First-principles data

Compound	Symmetry	Case	Functional	Remark	Result	experimental value
Na2GeSSe2	Cmc21	on the lattice of Ag2GeSSe2	DFT (r2SCAN)	-	avg. NN distance rNN 2.372 angstrom; mean bond length between the Na site and its 4 nearest neighbours 2.669 angstrom	-
Pt2F5	C2/c	-	DFT-PBEsol	doubtful	avg. NN distance rNN 1.984 angstrom; a-axis length 12.68 angstrom; b 5.431 angstrom	-
PdVTa	P4mm, tetragonal	at 4.5 GPa	DFT (r2SCAN)	-	a-axis length 3.148 angstrom; c lattice constant 9.159 angstrom; mass per unit volume 12.38 g/cm3; avg. NN distance rNN 2.648 angstrom; shortest Ta nearest-neighbour distance 2.685 angstrom; largest Ta–ligand distance in the first coordination shell 3.187 angstrom	-
ZnCd2Mg2Te5	R3m, rhombohedral	-	hybrid DFT (HSE06)	-	computed VBM–CBM gap 0.00 eV	-
Ta4Sn4TeSe3	I4mm, tetragonal	-	HSE06+D3(BJ)	-	electronic density of states near the Fermi level (within about 0.4 eV) 0.385 states/eV per atom	-
Sn2HgMgP4	I-4, tetragonal	-	DFT-PBEsol	-	electron effective mass m* 0.06 m₀	-
C10H6N4O4	Fmmm, orthorhombic	-	HSE06+D3(BJ)	-	computed direct gap Eg,dir 3.156 eV	-
Zr8SiC3	R-3m, rhombohedral	-	DFT (r2SCAN)	-	cell volume per atom 19.0 Å^3/atom	-
Pd5Ni4	Immm	+1% uniaxial strain along [100]	DFT-PBEsol	-	magnetization M 0.50 Bohr magnetons per atom	-
TaRb3SeTe3	R3m, rhombohedral	-	rSCAN	doubtful: it includes the strain energy of another functional's geometry	enthalpy of formation -1.05 eV atom⁻¹	-
BaCuGa3	I4mm	-	DFT (r2SCAN)	-	cell volume per atom 21.3 Å^3/atom	-
Nb7Ge	I4/mmm	+3% uniaxial strain along [110]	PET-OMat-S (machine-learned potential)	-	cell volume per atom 18.1 Å^3/atom	-
IrV	P4/mmm, tetragonal	on the lattice of VCu	mTASK	-	electronic density of states near the Fermi level (within about 0.2 eV) 0.997 states/eV per atom; Fermi-surface average of vF 5.573 10⁵ m/s	-
Ni6Co2MnFe3	Pm, monoclinic	-	PET-OMat-S (machine-learned potential)	-	cell volume per atom 11.2 Å^3/atom	-
Al3CuAs2S2	P-4m2, tetragonal	on the lattice of CuAl3As2Se2	DFT (r2SCAN)	-	c33 88.32 GPa; c44 47.67 GPa; VRH Poisson's ratio 0.216; polycrystalline P-wave velocity 5.676 km s⁻¹; isotropic aggregate VS 3.415 km s⁻¹; θD^el 399.9 K	-
CdRh7	Fm-3m, cubic	-	DFT-PBEsol	-	cell volume per atom 14.1 Å^3/atom	-
Cr2HgO4	I41/amd, tetragonal	-3% biaxial strain in the (100) plane, other dimensions held	GW (G0W0 from r²SCAN)	-	computed direct gap Eg,dir 2.215 eV	-
TaW3S8	P-6m2, hexagonal	-	SG4	-	electronic density of states near the Fermi level (within about 0.4 eV) 0.186 states/eV per atom	-
Sc2Fe2CSn2	C2/m, monoclinic	spins ferromagnetic	DFT-PBEsol	-	enthalpy of formation -0.42 eV atom⁻¹	-
ordered W0.5Mo0.5Co3	P-6m2, hexagonal	-	WC	-	electronic density of states near the Fermi level (within about 0.2 eV) 0.775 states/eV per atom; electron spin polarization in an energy window around EF -2.33 %; maximum atom-resolved spin moment 0.367 μB	-
Ga2Lu	P6/mmm, hexagonal	-	PET-MAD-S 1.6 (machine-learned potential)	doubtful: it relaxed to a cell whose proportions differ from the given one's by over 8%	G_Hill 45.01 GPa; VRH-averaged elastic modulus E 114.3 GPa; c11 172.2 GPa; c12 69.42 GPa; c13 62.35 GPa; c33 79.41 GPa	-
Au2SrGeS2Se2	P1, triclinic	-	DFT-PBEsol	doubtful: it relaxed to a cell whose proportions differ from the given one's by over 8%	enthalpy of formation -0.65 eV atom⁻¹	-
BiSc2Se	R3m, rhombohedral	-	DFT-PBEsol	-	electronic density of states near the Fermi level (within about 0.2 eV) 0.707 states/eV per atom; Fermi-surface average of vF 3.226 10⁵ m/s	-
CoPd	Pm-3m	on the lattice of CoNi	PBEsol+DMFT	-	highest long-lived on-site d-electron moment in the paramagnetic (PM) phase 1.401 μB; max. d-shell μ_inst 1.785 μB; quasiparticle mass enhancement 1/Z 4.406	-
ilmenite-type ZnSiO3	R-3, rhombohedral	+2% biaxial strain in the (10-10) plane	hybrid DFT (HSE06)	-	c lattice constant 14.11 angstrom; mass per unit volume 5.087 g/cm3; avg. NN distance rNN 1.812 angstrom; shortest Zn nearest-neighbour distance 1.957 angstrom; largest Zn–ligand distance in the first coordination shell 2.013 angstrom; lattice strain perpendicular to the (10-10) planes -1.243 %	unstrained ZnSiO3 (ilmenite, R-3): a = 4.746, c = 13.757 Å, density 5.253 g/cm³ (X-ray density, powder X-ray diffraction)
Be4KAs3	P4/mmm, tetragonal	-	DFT (r2SCAN)	-	bulk modulus B0 50 GPa	-
WTa2Al8	C2/m	-3% uniaxial strain along [001]	hybrid DFT (HSE06)	-	electronic density of states near the Fermi level (within about 0.4 eV) 0.264 states/eV per atom	-
WTi3C2N2	R-3m, rhombohedral	-	BLYP	-	electronic density of states near the Fermi level (within about 0.2 eV) 0.413 states/eV per atom	-
B2SbAs	Cm, monoclinic	-	DFT (LDA)	-	computed direct gap Eg,dir 0.625 eV	-
Zn3CuPt4	I4/mmm, tetragonal	+1.5% biaxial strain in the (110) plane	DFT (r2SCAN)	-	electronic density of states near the Fermi level (within about 0.2 eV) 0.266 states/eV per atom; strain energy Es 6.281 meV per atom; average in-plane normal stress (+ tensile, − compressive) 4.668 GPa	-
Pd2PtCo	Pmmm, orthorhombic	-	hybrid DFT (HSE06)	-	computed VBM–CBM gap 0.00 eV	-
NbAs2	C2/m, monoclinic	+1.2% biaxial strain in the (001) plane	DFT (r2SCAN)	-	cell volume per atom 18.5 Å^3/atom	unstrained NbAs2 (C2/m): volume 18.01 Å³/atom (295 K, diffraction)